Sr2Rh2Al (space group C2/c) was studied in r2SCAN, where its average volume per atom equals 23.1 A^3/atom. Within r2SCAN, La2Ni5C3 (space group P4/mbm, tetragonal) is found to have a G of 53 GPa and an elastic modulus of 143 GPa. Within HSE06, MgGaTi(PO4)3 (space group R3c) (temperature: 300) is found to have a largest eigenvalue of the κl tensor at 300 K (HSE06 + BTE) of 3.82 W m⁻¹ K⁻¹, an isotropic average of κl at 300 K in the absence of isotopic disorder (HSE06 Boltzmann transport calculation) of 3.66 W m⁻¹ K⁻¹, a fraction of the scattering of heat-carrying phonons arising from four-phonon (4ph) processes in an HSE06 Boltzmann transport calculation at 300 K of 10.8 %, a phonon mean free path at 50% cumulative lattice thermal conductivity at 300 K (BTE, HSE06) of 39.4 nm, a lattice thermal conductivity along the a axis at 300 K from the Boltzmann transport equation with HSE06 of 3.82 W m⁻¹ K⁻¹ and a HSE06-BTE κl ∥ b at 300 K of 3.82 W m⁻¹ K⁻¹. Within r2SCAN, AlTa2O6 (space group P42/mnm) is found to have an average volume per atom of 10.7 A^3/atom. LiSiS2 (space group P2/m, monoclinic) was studied in HSE06, where its calculated smallest direct band-gap energy Eg,dir equals 2.93 eV. rhombohedral antimony tritelluride was studied in r²SCAN+D4, where its largest eigenvalue of κ_lat (r2SCAN, phonon BTE, T = 300 K) equals 1.94 W m⁻¹ K⁻¹. Within evGW0, chalcopyrite ZGP (space group I-42d, tetragonal) is found to have a calculated bandgap energy of 2.08 eV. As measured, it has a band gap of 2.0 eV (single crystal, absorption edge and electroreflectance). A (301)-oriented surface of Hf2ZrGe2 (space group P4/mbm, tetragonal) was studied in r2SCAN, where its workfunction equals 3.93 eV.